DFT results

ZnVO<sub>3</sub> [No. 15], ferromagnetic order by HSE => largest spin moment on one atom 1.044 μB
CrWN<sub>2</sub> [No. 8], under biaxial strain of -2.25% in the (001) plane, other dimensions fixed by HSE => largest spin moment on one atom 3.003 μB
LiTmS<sub>2</sub> [No. 166] by r²SCAN => largest spin moment on one atom 1.844 μB
Ni<sub>3</sub>Nb<sub>2</sub>S<sub>8</sub> [No. 164] by r2SCAN+rVV10 (remark: not the ground state) => largest spin moment on one atom 1.341 μB
Mn<sub>2</sub>MoN [No. 187] by HSEsol => largest spin moment on one atom 3.060 μB
Tl<sub>2</sub>FeF<sub>5</sub> [No. 123] by GGA-PBEsol => largest spin moment on one atom 4.048 μB
KYCoCl<sub>6</sub> [No. 149] by DFT-LDA => largest spin moment on one atom 2.383 μB
ZnIrF6 [R-3] by HSE => largest spin moment on one atom 0.796 μB
Fe<sub>6</sub>Ga<sub>2</sub>N [No. 123], biaxially strained by +1.6% in the (001) plane by HSE => largest spin moment on one atom 2.884 μB
EuI<sub>3</sub>O<sub>9</sub> [No. 14] by TASK => largest spin moment on one atom 5.903 μB
GdZnAsO [P4/nmm] by r²SCAN => largest spin moment on one atom 6.751 μB
cubic strontium nickel tungstate by vdW-DF-cx => largest spin moment on one atom 1.591 μB; vs experiment: Sr2NiWO6 (I4/m): ordered moment 1.9 μB (for Ni, give or take 0.2, at 1.5 K, by neutron diffraction, on a powder)